Calculated properties

Calculations on trigonal K₂Zr₄O₃N₃ [P3̄m1] with r2SCAN meta-GGA yield a modulus of rigidity of 88 GPa and a Young's modulus E of 218 GPa.

Calculations on orthorhombic SrLaInS₄ [Pnma] with r2SCAN meta-GGA yield an enthalpy of formation of -1.86 eV per atom.

Calculations on the (001) tetragonal Cs₂Rb₆K₆Si₄Te₃F₂₄ surface [I4̄m2] with HSE06, as a correction to r2SCAN (remark: about 0.5 eV less on a face of like energy) yield an electron affinity χ calculated with HSE06 of 0.74 eV and a HSE06 ionization potential of the most stable surface of 3.81 eV.

Calculations on rhombohedral Lu₂HfO₄Se [R3̄m] with r2SCAN meta-GGA yield a ρ_calc of 9.90 g cm⁻³, an E_compound − E_competing phases of 55 meV atom⁻¹ and an E_coh per atom of 7.08 eV per atom.

Calculations on the (112) surface of AgCd2AlO4 [I-42m] with r2SCAN meta-GGA yield a γ_surf of 1.02 J/m².

With r2SCAN+U, we obtain for tetragonal ferric niobate (FeNbO₄) [I4₁md] a modulus of rigidity of 97 GPa and a Young's modulus E of 251 GPa.

With r2SCAN meta-GGA, we obtain for tetragonal YCo₄B₄ [P4₂/nmc] an enthalpy of formation of -0.42 eV per atom.

With HSE06 hybrid DFT, we obtain for HfGeO4 [I41/amd] a calculated band-gap energy of 6.29 eV.

With r2SCAN meta-GGA, we obtain for FeRu3Al4 [Im-3m] an rms group velocity of electrons at the Fermi energy of 4.69 10⁵ m/s, a plasma frequency for light polarized along a of 4.39 eV, a ħω_p,b of 4.39 eV and a plasma energy along the c direction of 4.39 eV.

With r2SCAN+U, we obtain for La2WO6 [P212121] a modulus of rigidity of 34 GPa and a Young's modulus E of 92 GPa.

Calculations on the (001) surface of Ni21B20 [C2/m] (no spin) with r2SCAN meta-GGA yield a γ_surf of 1.37 J/m².

Calculations on VOsB4 [Pmma] with r2SCAN meta-GGA yield a B_0 of 305 GPa.

With HSE06 hybrid DFT, we obtain for orthorhombic dicesium oxide (Cs₂O) [Pnnm] a calculated band-gap energy of 2.07 eV. Experiment gives Cs2O (R-3m) a band gap of 2.0 eV.

Calculations on orthorhombic Ca₄La₆IrPd₃₉Al₁₀ [Pmmm] with r2SCAN meta-GGA yield a modulus of rigidity of 49 GPa and a Young's modulus E of 129 GPa.

With r2SCAN meta-GGA, we obtain for orthorhombic Ta₂TcB₂ [Pnnm] a mean atomic volume of 11.9 Å3/atom.

Calculations on CuAu-ordered InAlAs₂ [P4̄m2] with r2SCAN+rVV10 yield an enthalpy of formation of -0.47 eV per atom.

With r2SCAN meta-GGA, we obtain for Co2Ir3 [P63/mmc] a mean atomic volume of 13.1 Å3/atom.

With r2SCAN meta-GGA, we obtain for orthorhombic Hf₄PdAu [Cmmm] a magnetization M of 0.00 Bohr magnetons per atom.

Calculations on orthorhombic NaBa₂Sm₃Ag₂O₁₀ [Amm2] with HSE06 hybrid DFT (remark: 4f levels left out) yield a calculated band-gap energy of 2.24 eV.

With HSE06 hybrid DFT, we obtain for rhombohedral tricalcium tungstate (Ca₃WO₆) [R3̄] a calculated band-gap energy of 4.91 eV. Experiment gives Ca3WO6 (P21/c) a band gap of 3.6 eV (powder, diffuse reflectance).

Calculations on Cu2Al2Te3Se [P2221] with HSE06 hybrid DFT yield a mean atomic volume of 26.1 Å3/atom.

Calculations on CuBS2 [I-42d] with B3LYP yield a magnetization M of 0.00 Bohr magnetons per atom.

Calculations on the (310) surface of Tl2GeO3 [Cmc21] with r2SCAN meta-GGA yield an ionization energy of 4.52 eV.

Calculations on the (101̄0) C14 Laves phase Mg₂Cu₃Si surface with r2SCAN meta-GGA yield a γ_surf of 1.33 J/m².